First-principles data

PBEsol predicts that Bi4AuAg3Ca2Ba2 (No. 8) has a volume per atom of 28.5 A^3/atom. SevenNet-l3i5 (machine-learned potential) predicts that Ag2LaGeSi (No. 107) has a volume per atom of 20.7 A^3/atom. r²SCAN+SOC gives Ir5Re (No. 65) (+3% (001) biaxial strain) a volume per atom of 14.8 A^3/atom. In the lab, MoTe2 (P63/mmc) shows a volume of 24.96 Å³/atom (diffraction). r²SCAN+rVV10 gives 2H-MoTe2 (P63/mmc) a volume per atom of 25.7 A^3/atom. r2SCAN predicts that GaIn3SbAs3 (No. 38) (+2.4% (100) biaxial strain) has a volume per atom of 29.5 A^3/atom. TM gives Ag3Au2 (No. 71) a volume per atom of 16.9 A^3/atom. PBEsol gives Li2Be2PAs (P4mm) a volume per atom of 13.4 A^3/atom. PET-OMAD-S (machine-learned potential) predicts that Sn4SSe2Te (No. 160) has a volume per atom of 26.7 A^3/atom. MS0 gives PtBaTe6 (No. 2) a volume per atom of 42.1 A^3/atom. r2SCAN predicts that In2MgP2 (No. 166) has a volume per atom of 22.8 A^3/atom. LDA gives AuK3S2 (No. 167) a volume per atom of 29.2 A^3/atom. r2SCAN gives MgCaO2 (R3m) (at 4 GPa) a volume per atom of 14.2 A^3/atom. WC predicts that MgSr2As2 (No. 36) has a volume per atom of 28.4 A^3/atom. PBEsol predicts that Ba2MnZn2As2O2 (I4/mmm) has a volume per atom of 18.4 A^3/atom. r2SCAN gives Sr5Se4Te (Immm) (+3.6% uniaxial strain along [001]) a volume per atom of 32.8 A^3/atom. LDA gives La2LiC3O9F (No. 187) a volume per atom of 11.2 A^3/atom. MS-PBEl gives CuInLa2Si2 (No. 187) a volume per atom of 23.5 A^3/atom. r2SCAN gives CoNi2RhAl4 (Pmmm) a volume per atom of 12.0 A^3/atom. EAM (force field) gives CuNi2Mg3 (No. 65) a volume per atom of 16.9 A^3/atom. PBEsol gives La6AsP3Se2 (No. 5) (+2.4% (100) biaxial strain) a volume per atom of 27.8 A^3/atom. optB88-vdW gives InMnV (No. 107) a volume per atom of 14.9 A^3/atom. Measurements on NaTaO3 (Pnma) find a volume of 12.54 Å³/atom (diffraction). PBEsol gives sodium tantalate (No. 148) a volume per atom of 12.9 A^3/atom. PET-OMat-S (machine-learned potential) predicts that Na2Zn2GeSn (P-6m2) has a volume per atom of 21.1 A^3/atom. r²SCAN+D3(BJ) predicts that In3Ga3SSe5 (Cm) (+0.5% biaxial strain in the (001) plane) has a volume per atom of 26.9 A^3/atom.